| Compound | Symmetry | System | Theory | Remark | Result | expt. |
|---|---|---|---|---|---|---|
| Mg<sub>2</sub>IrZn<sub>2</sub> | C2/c, no. 15 | Au dopant on a Zn site, substituted fraction x = 1/12 | r²SCAN | - | density of states within about 0.4 eV of the Fermi level 0.318 states/eV per atom | - |
| Ag<sub>3</sub>GaAl<sub>2</sub> | Pmmn, no. 59 | - | LDA | doubtful | density of states within about 0.4 eV of the Fermi level 0.231 states/eV per atom | - |
| Y4C2Te | P21/m | I substituting for Te, 1 in 4 | r²SCAN | - | density of states within about 0.4 eV of the Fermi level 0.462 states/eV per atom | - |
| MnFe<sub>3</sub>Ni | R3m, no. 160 | - | HSEsol | - | density of states within about 0.4 eV of the Fermi level 0.445 states/eV per atom; spin polarisation near the Fermi level -28.57 %; largest spin moment on one atom 3.436 μB | - |
| WMn<sub>2</sub> | Fd-3m, no. 227 | neutral W-site vacancy, 24-atom host supercell | HSEsol | - | density of states within about 0.4 eV of the Fermi level 0.786 states/eV per atom | - |
| Au5Ag | P4/mmm | - | optB86b-vdW | - | density of states within about 0.4 eV of the Fermi level 0.300 states/eV per atom | - |
| Fe5Co7 | P3m1 | - | GGA-PBEsol | doubtful | density of states within about 0.4 eV of the Fermi level 1.391 states/eV per atom; spin polarisation near the Fermi level -9.27 %; largest spin moment on one atom 2.115 μB | - |
| ordered Hf<sub>0.125</sub>Zr<sub>0.875</sub>N | P-6m2, no. 187 | S dopant on a N site (site 1 of 4), doped with 3.12% sulfur | GGA-PBEsol | - | density of states within about 0.4 eV of the Fermi level 0.272 states/eV per atom | - |
| MgCd<sub>2</sub>Sn<sub>2</sub>Se<sub>5</sub> | Cm, no. 8 | neutral Sn-site vacancy (site 2 of 2), 30-atom host supercell | rMS-RPBEl | - | density of states within about 0.4 eV of the Fermi level 0.233 states/eV per atom | - |
| Ti<sub>2</sub>Ni<sub>3</sub>CuAl<sub>2</sub> | P3m1, no. 156 | Pd dopant on a Ni site (next to 3 Al, 1 Cu, 3 Ni and 4 Ti), substituted fraction x = 1/12 | HISS | - | density of states within about 0.4 eV of the Fermi level 0.334 states/eV per atom | - |
| EuGe2-type BaSi<sub>2</sub> | - | neutral Si-on-Ba antisite defect, 27-atom host supercell | AM05 | - | density of states within about 0.4 eV of the Fermi level 0.347 states/eV per atom | - |
| fluorite-type PtAl<sub>2</sub> | - | Si dopant on a Pt site, substituted fraction x = 1/8 | GGA-PBEsol | - | density of states within about 0.4 eV of the Fermi level 0.335 states/eV per atom | - |
| IrNiSi<sub>4</sub> | R-3m, no. 166 | Ge dopant on a Si site (4-fold site), substituted fraction x = 1/16 | r²SCAN+SOC | - | density of states within about 0.4 eV of the Fermi level 0.222 states/eV per atom | - |
| Ca<sub>3</sub>YAu<sub>4</sub> | Im-3m, no. 229 | Mg dopant on a Ca site, substituted fraction x = 1/12 | LDA (VWN) | - | density of states within about 0.4 eV of the Fermi level 0.629 states/eV per atom | - |
| Au<sub>3</sub>O<sub>4</sub> | P2<sub>1</sub>/c, no. 14 | - | r²SCAN | - | density of states within about 0.4 eV of the Fermi level 0.363 states/eV per atom | - |
| cubic LaMn<sub>7</sub>O<sub>12</sub> | - | - | HSE06 | - | density of states within about 0.4 eV of the Fermi level 0.110 states/eV per atom; spin polarisation near the Fermi level 100 %; largest spin moment on one atom 3.693 μB | LaMn7O12 (monoclinic quadruple perovskite I2/m, C2/m): ordered moment 3.86 μB (for Mn, 1.5 K, neutron powder diffraction) |